Simulation summary

Ti-Nb-Ga compound TiNbGa₂ [Pmmm], -1.5% equibiaxial strain in (001) by DFT-LDA (remark: without LO-TO splitting) => highest zone-center phonon 285 cm-1
PbSi₃Ge₄ [Cm] by GGA-PBE => formation energy 0.2 eV/atom
Ni₂PCl [P4̄m2], +0.8% equibiaxial strain in (110) by AM05 => theoretical band gap 0.0 eV
w-BN [P63mc] by GGA-PBE => volume 6 Å³/atom [measured: BN (F-43m): volume 5.91 Å³/atom (diffraction)]